First-principles data

zinc blende GaAs by GW (G₀W₀@PBE) -> theoretical bandgap 0.88 eV; vs experiment: band gap 1.42 eV (zincblende, 297 K, earlier measurement quoted from literature)
Sr₂ZrTiO₆ (I4/m) by HSE06+D3(BJ) -> theoretical bandgap 4.39 eV
hcp Lu by revPBE -> theoretical bandgap 0.00 eV; vs experiment: band gap 0 eV (a metal, no gap)
Ge₂InSbTe₅ (Cm) by DFT-PBEsol -> theoretical bandgap 0.24 eV